Computed values

Compound  Symmetry  Case  experimental value  Functional  Remark  Result
PbSe  P2$_{1}$/m  P = 1.5 GPa  PbSe (Fm-3m) at ambient pressure: volume 28.71 Å³/atom (diffraction)  SevenNet-0 (machine-learned potential)  -  volume per atom 33 Å³ per atom
ZrTi$_{2}$N$_{3}$  P4/mmm  -  -  HSE06  -  density of states within about 0.4 eV of the Fermi energy 0.317 states/eV per atom
Zr$_{4}$SiSn  I422  -  -  SCAN  -  density of states within about 0.2 eV of the Fermi energy 0.451 states/eV per atom
HP3-SiS$_{2}$  -  -  SiS2 (Ibam): formation enthalpy -250.6 kJ/mol (298 K)  r²SCAN+D3(BJ)  -  heat of formation -0.8 eV per atom
BaBiBS$_{4}$  C2/m  -  -  r²SCAN  -  avg. distance from Ba to its 9 NNs 3.345 Å
CsVI$_{6}$  C2/m  -  -  PBEsol  -  heat of formation -0.8 eV per atom
B3 CaO  -  -  CaO (Fm-3m): volume 13.92 Å³/atom (300 K, diffraction)  MS-B86bl  -  volume per atom 19 Å³ per atom
VO$_{2}$  P6$_{3}$/mmc  -  -  rVV10  -  total magnetic moment per atom 0.2 Bohr magnetons per atom
CuBS2  I-42d  +3% biaxial strain in the (110) plane  -  MS-PBEl  -  E$_{strain}$ 17.84 meV/atom; average in-plane normal stress (+ tensile, − compressive) 6.918 GPa
TiIrRhPt  Pmmm  -  -  r²SCAN  -  calculated density 15.56 g/cm3; mean nearest-neighbor separation 2.712 Å; avg. distance from Pt to its 12 NNs 2.728 Å; avg. distance from Rh to its 12 NNs 2.728 Å
Co$_{10}$SiGe  C2/m  -  -  MACE-MPA-0 (machine-learned potential)  -  heat of formation -0.1 eV per atom
Be$_{4}$Te$_{3}$Se  Amm2  -  -  HISS  -  volume per atom 22 Å³ per atom
AuBO$_{2}$  C2/c  -  -  HSE06+D3  without LO-TO splitting  highest phonon wavenumber at q = 0 (without LO–TO splitting) 1248 cm-1
MgYNi$_{4}$  F$\bar{4}$3m  -  -  LDA  -  heat of formation -0.4 eV per atom
IrRh$_{2}$Pt  I$\bar{4}$m2  -  -  HSEsol  without LO-TO splitting  highest phonon wavenumber at q = 0 (without LO–TO splitting) 237 cm-1
Ba$_{4}$PN  P2/m  -  -  MACE-MPA-0 (machine-learned potential)  -  heat of formation -0.6 eV per atom